DFT results

Measurements on Eu3S4 (I-43d) find an optical gap of 1.7 eV (Th3P4 type, optical absorption edge). HSE06 hybrid DFT predicts that Eu3S4 (space group I-43d) (on the r2SCAN structure) has a calculated band gap of 0.00 eV. Measurements on AlAgTe2 (I-42d) find a band gap of 2.2 eV (chalcopyrite). HSEsol gives AlAgTe2 (space group I-42d) a calculated band gap of 2.09 eV. HSE06+D3 gives Cd4P2I3 (space group Pbca) a calculated band gap of 2.48 eV. In experiments on GaS (P63/mmc), the band gap is 2.5 eV. HSE06 hybrid DFT gives beta-GaS (space group P63/mmc) a calculated band gap of 2.88 eV. In the lab, AgBr (Fm-3m) shows a band gap of 2.6 eV. HSEsol gives bromargyrite (AgBr) a calculated band gap of 1.85 eV. B3LYP predicts that terbium iron garnet (Fe5Tb3O12) (remark: 4f levels left out) has a calculated band gap of 3.26 eV. Measurements on EuO (Fm-3m) find an optical gap of 1.12 eV (fcc, 4f7 to 5d t2g gap). HSEsol predicts that rock-salt EuO has a calculated band gap of 0.00 eV. G₀W₀@r2SCAN+U gives cubic VO (on the r2SCAN+U structure) a calculated band gap of 2.84 eV. In the lab, Al2BeO4 (Pnma) shows a band gap of 9.0 eV (single crystal, 300 K, estimate from VUV reflection and luminescence excitation spectra). HSE06+D3 predicts that Al2BeO4 (space group Pnma) has a calculated band gap of 8.65 eV. r2SCAN0 gives NaInTe2O6 (space group Pbca) a calculated band gap of 5.47 eV. In experiments on GaP (F-43m), the band gap is 2.26 eV (zinc blende, indirect). PBE0 gives zinc-blende GaP (on the r2SCAN structure) a calculated band gap of 2.93 eV. G₀W₀@r2SCAN+U predicts that alabandite (MnS) (on the r2SCAN structure) has a calculated band gap of 3.57 eV. r2SCAN meta-GGA predicts that HfCs2F6 (space group P-3m1) has a calculated band gap of 8.27 eV. Experiment gives WAg2O4 (Fd-3m) a band gap of 3.21 eV (powder, diffuse reflectance). TASK gives γ-WAg2O4 (on the r2SCAN structure) a calculated band gap of 3.26 eV. Experiment gives SrTe (Fm-3m) a smallest direct gap of 3.6 eV (optical spectroscopy). an optimally tuned hybrid with spin-orbit coupling gives rock-salt SrTe (space group Fm-3m) (on the r2SCAN+rVV10 structure) a calculated band gap of 2.84 eV. CAM-B3LYP gives α-PbCsCl3 (on the r2SCAN+rVV10 structure) a calculated band gap of 5.18 eV. Measurements on Sn (Fd-3m) find a band gap of 0 eV (at an unstated temperature). revPBE gives alpha-Sn (space group Fd-3m) a calculated band gap of 0.00 eV. G₀W₀@HSE06 predicts that P2Se5 (space group P21/c) (on the r2SCAN+rVV10 structure) has a calculated band gap of 2.60 eV. Experimentally, Hg3Se2Br2 (C2/m) has a band gap of 2.22 eV (direct). B3LYP gives Hg3Se2Br2 (space group C2/m) (on the r2SCAN+rVV10 structure) (remark: it relaxed far from the starting structure) a calculated band gap of 2.60 eV. LAK predicts that β-SrCN2 (on the r2SCAN structure) has a calculated band gap of 3.22 eV. Experiment gives Cr2CdS4 (Fd-3m) an optical gap of 1.57 eV (spinel, optical measurements). HSE06 hybrid DFT gives spinel Cr2CdS4 (space group Fd-3m) (on the r2SCAN structure) a calculated band gap of 1.99 eV. Measurements on CaF2 (Fm-3m) find a band gap of 12.5 eV. r2SCAN meta-GGA predicts that fluorite CaF2 has a calculated band gap of 8.02 eV. HSE06 hybrid DFT predicts that montebrasite (LiAlPO5H) has a calculated band gap of 7.93 eV. As measured, BiPbO2Cl (Cmcm) has an optical gap of 2.45 eV (at an unstated temperature, by diffuse reflectance, on a powder). HSEsol predicts that perite (BiPbO2Cl) has a calculated band gap of 2.98 eV.